SnGeO4 [I-4m2], -2.4% biaxial strain in the (001) plane; DFT-PBEsol; E_strained − E_unstrained 11.12 meV atom⁻¹; average in-plane stress (tensile positive) -6.013 GPa
rhombohedral Zn3Cd [#166]; DFT-PBEsol; Drude ħω_p (rms average over x, y and z) 10.39 eV; bare in-plane plasma frequency ω_p,ab 11.10 eV; Drude plasma energy ħω_p along the c axis 8.805 eV; product of resistivity and electron mean free path, averaged over directions 6.960 10⁻¹⁶ Ω m²; (ρλ)_ab 6.122 10⁻¹⁶ Ω m²; c-axis resistivity–mean free path product 9.583 10⁻¹⁶ Ω m²
Sc6GaN7 [Immm]; DFT-PBEsol; heat of formation -1.77 eV atom⁻¹
CaBeGe [F-43m]; PET-OMat-S (machine-learned potential); cell volume per atom 21.2 A^3/atom
K2NiF4-type Ba2ZrO4, under 6 GPa pressure; DFT (LDA); cell volume per atom 15.6 A^3/atom; vs experiment: Ba2ZrO4 (I4/mmm) at ambient pressure: volume 17.16 Å³/atom (diffraction)
NaCaP [P4/nmm]; DFT-HSE06; calculated energy band gap 2.10 eV
orthorhombic Cu2Si [#71]; DFT-PBEsol; cell volume per atom 11.9 A^3/atom
hexagonal BaPt3Cu2 [#191]; DFT (LDA); cell volume per atom 17.2 A^3/atom